Computed values

- Sr<sub>2</sub>InTaO<sub>6</sub> [P2<sub>1</sub>/m]: r2SCAN volume 13.5 Å³/atom; vs measured: Sr2InTaO6 (C2/m): volume 13.61 Å³/atom (diffraction)
- CdVO<sub>3</sub>Cl [C2/m]: r2SCAN+rVV10 ΔH<sub>f</sub> -2.09 eV/atom